{"compound": "Al3CuPt2", "space_group": "P-3m1", "method": "EAM (force field)", "remark": "without LO-TO splitting", "highest-frequency Γ mode without LO–TO splitting [cm⁻¹]": 263}
{"compound": "ThLiNSe", "space_group": "R-3m", "system": "shear strain of +4.5% between the [11-20] and [1-100] directions", "method": "HSE06", "remark": "without LO-TO splitting", "highest-frequency Γ mode without LO–TO splitting [cm⁻¹]": 579}
{"compound": "Lu4Ba3O9", "space_group": "R32", "system": "under biaxial strain of +2% in the (0001) plane, other dimensions fixed", "method": "PBEsol", "remark": "without LO-TO splitting", "highest-frequency Γ mode without LO–TO splitting [cm⁻¹]": 643}
{"compound": "In4CsI5", "space_group": "I4/m", "method": "PBEsol", "second-order elastic constant C44 [GPa]": 0.03}
{"compound": "gallium(III) selenide", "space_group": "C2/m", "method": "PET-OMAD-S+D3(BJ) (machine-learned potential)", "atomic volume [A^3/atom]": 23, "measured": "Ga2Se3 (Cc): volume = 24.56 Å³/atom (diffraction)"}
{"compound": "sodium bismuth sulfide", "space_group": "R-3m", "method": "PET-OMat-S (machine-learned potential)", "largest normal-mode wavenumber at the simulation cell's Brillouin-zone center [cm⁻¹]": 252.6}
{"compound": "BiLi4RbCsSb", "space_group": "Pmm2", "method": "HSE06", "mean interatomic distance between bismuth and its 6 nearest neighbouring atoms [angstrom]": 2.857}
{"compound": "VWGe4", "space_group": "C2/m", "method": "r2SCAN", "mass per unit volume [g/cc]": 9.846, "⟨dNN⟩ [angstrom]": 2.652, "mean interatomic distance between tungsten and its 10 nearest neighbouring atoms [angstrom]": 2.709}
{"compound": "NiMnTaTi", "space_group": "F-43m", "method": "GW (G0W0@PBE)", "density of states within about 0.2 eV of the Fermi energy [states/eV per atom]": 1.190, "mean Fermi speed [10⁵ m/s]": 2.562}
{"compound": "Rh2YCa", "space_group": "P4/mmm", "method": "PBEsol", "ρ × λ parallel to the c axis [10⁻¹⁶ Ω m²]": 13.35, "isotropic Poisson ratio (VRH)": 0.321, "polycrystalline longitudinal sound velocity [km/s]": 4.434, "polycrystalline transverse sound velocity [km/s]": 2.276, "ΘD (elastic) [K]": 283.1}
{"compound": "CuPt8", "space_group": "I4/mmm", "method": "PET-OMat-S (machine-learned potential)", "second-order elastic constant C44 [GPa]": 78.93, "isotropic Poisson ratio (VRH)": 0.385, "polycrystalline longitudinal sound velocity [km/s]": 3.934, "polycrystalline transverse sound velocity [km/s]": 1.702, "ΘD (elastic) [K]": 230.9}
{"compound": "MnSn2Te4", "space_group": "C2/m", "method": "r2SCAN", "heat of formation [eV/atom]": -0.3}